Computed values

Q: What does LDA give for sodium metathioborate (space group #14)?
A: The computed Eg^dir is 1.977 eV.

Task: estimate the HSE06 result for a (111) film of SrF2 (about 10 Å thick).
Answer: computed Eg^dir 8.317 eV

Task: estimate the HSE06@PBE result for cubic cadmium difluoride.
Answer: computed Eg^dir 5.501 eV
In the lab, CdF2 (Fm-3m) shows a smallest direct gap of 8.4 eV.

Q: What does HSEsol give for a (0001) slab of quartz (silicon(IV) oxide) (space group #154) (9.1 Å thin film)?
A: The computed Eg^dir is 5.373 eV.
When bulk SiO2 (P42/mnm) is measured, the optical gap is 8.75 eV (single crystal, 290 K, optical absorption threshold).

Task: estimate the HSE06@PBE result for the (100) surface of BaCdPF (space group P4/nmm) (8.6 Å film).
Answer: computed Eg^dir 1.818 eV

Q: What does PBE0 give for the (11-20) surface of In2CS (space group R3m) (11.5 Å film)?
A: The computed Eg^dir is 1.522 eV.

Task: estimate the HSE06@PBE result for PbBr2 (space group P63mc).
Answer: computed Eg^dir 3.326 eV
As measured, PbBr2 (Pnma) has a band gap of 4.1 eV (8 K, two-photon excitation spectroscopy).

Task: estimate the r2SCAN+rVV10 result for a free-standing 2D crystal of carborundum (space group #187) (1 layer thick).
Answer: computed Eg^dir 2.905 eV
Experiment gives bulk SiC (cubic, F-43m) a smallest direct gap of 6.0 eV (300 K).

Q: What does revPBE+D3(BJ) give for gallium mononitride?
A: The computed Eg^dir is 1.991 eV.
In the lab, it shows a band gap of 3.39 eV (2H, 300 K).

Q: What does WC give for ordered CdSe0.5Te0.5(100) surface (space group #129) (8.3 Å thin film)?
A: The computed Eg^dir is 0.981 eV.

Task: estimate the HSE06 result for the (110) surface of zinc-blende CdS (space group F-43m) (8.3 Å film).
Answer: computed Eg^dir 2.736 eV
Experimentally, bulk CdS (sphalerite, F-43m) has a band gap of 2.42 eV (298 K).

Q: What does PBE give for In3Al3P3Sb2As(10-10) surface (space group #157) (6.3 Å thin film)?
A: The computed Eg^dir is 0.955 eV.

Task: estimate the r2SCAN+rVV10 result for the (001) surface of wolframite InTaO4 (space group P2/c) (5.2 Å film).
Answer: computed Eg^dir 3.393 eV

Q: What does HSE06@PBE give for zincblende Si0.5Sn0.5(110) surface (10.6-Å-thick slab passivated with hydrogen)?
A: The computed Eg^dir is 1.610 eV.

Q: What does PBEsol give for the (100) surface of GeSiO4 (space group Cmmm) (6.1 Å film)?
A: The computed Eg^dir is 3.248 eV.

Task: estimate the r2SCAN result for PbHCl(11-20) surface (space group #194) (5.9 Å thin film).
Answer: computed Eg^dir 0.995 eV

Task: estimate the PBE0@PBE result for a sheet of WSeTe (space group R3m) (1 layer).
Answer: computed Eg^dir 2.741 eV

Task: estimate the HSE06@PBE result for muriate of potash(110) surface (8.8 Å thin film).
Answer: computed Eg^dir 5.615 eV
When bulk KCl (Fm-3m) is measured, the band gap is 8.5 eV.

Task: estimate the r2SCAN+D3(BJ) result for a free-standing 2D crystal of indium(II) telluride (space group #160) (1 layer thick).
Answer: computed Eg^dir 2.068 eV
In experiments on InTe (P63/mmc), the band gap is 2.1 eV (film, 1 layer, scanning tunnelling spectroscopy).

Q: What does HSE06@PBE give for ordered CdS0.5Se0.5(11-20) surface (space group #160) (6.3 Å thin film)?
A: The computed Eg^dir is 2.469 eV.

Q: What does WC give for rocksalt lead monoselenide(001) surface (space group #225) (18.5 Å thin film)?
A: The computed Eg^dir is 0.836 eV.
As measured, bulk PbSe (rocksalt, Fm-3m) has a smallest direct gap of 0.29 eV (300 K, direct).

Task: estimate the HSEsol result for Pb3SeTe2(10-10) surface (space group #164) (15.5 Å thin film).
Answer: computed Eg^dir 0.906 eV

Q: What does HSE06@PBE give for Y2GaAlN4 (space group Cm)?
A: The computed Eg^dir is 2.501 eV.

Q: What does PBEsol give for lanthanum silver oxysulfide(100) surface (space group #129) (4.0 Å thin film)?
A: The computed Eg^dir is 1.408 eV.